Crystal, Space group, Case, Functional, Remark, Result, experimental value
ordered Ga0.5Al0.5Bi, #156, "neutral bismuth-on-gallium antisite, 36-atom cell", DFT (PBEsol), -, mean outward displacement of first-shell atoms from the defect site 0.307 Å; maximum displacement of a host atom from its unrelaxed position 0.318 Å, -
Si2CGe (11-20) surface, #160, 5.0 Å film, DFT (PBE), doubtful: it includes the strain energy of another functional's geometry, E_surf 0.56 J m-2, -
ordered WS1.5Se0.5, #25, "neutral sulfur-on-selenium antisite, 24-atom cell, from the pure elements", MACE-MPA-0+D3(BJ) (machine-learned potential), -, E_f -0.62 eV, -
Cd2Zn2S3Se, #38, -, PBE+D3, -, V/N 23.2 Å^3/atom, -
ordered PbS0.5Se0.5 (010) surface, #12, 8.4 Å film, DFT (LDA), -, calculated Eg 1.03 eV, "bulk PbS0.5Se0.5 (alloy, Fm-3m): band gap 0.33 eV (300 K)"
MoTiSi4 (110) surface, #22, 8.2 Å film, rVV10, doubtful: it includes the strain energy of another functional's geometry, E_surf 2.39 J m-2, -
SnPd (100) surface, #62, 6.1 Å film, DFT (PBEsol), doubtful, DOS within ~0.2 eV of EF 0.542 states/eV per atom, -
SnCdZnO4, #26, -, DFT (PBEsol), -, maximum phonon frequency at Γ (simulation cell) 627.5 cm⁻¹, -
VPtNi, Imm2, "(010) surface, 3.7 Å film", RPBE, -, vacuum work function 4.17 eV, -
MgHgZnTe3, P3m1, "(11-20) surface, 4.5 Å film", hybrid DFT (HSE06), -, ionization potential 5.87 eV, -
lead dibromide, #156, "ultrathin sheet, 1 layer", DFT (LDA), -, ionization potential 7.37 eV, -
Hf3C2N, #139, -, DFT (PBEsol), -, single-crystal elastic constant C33 591.7 GPa; single-crystal elastic constant C44 188.1 GPa, -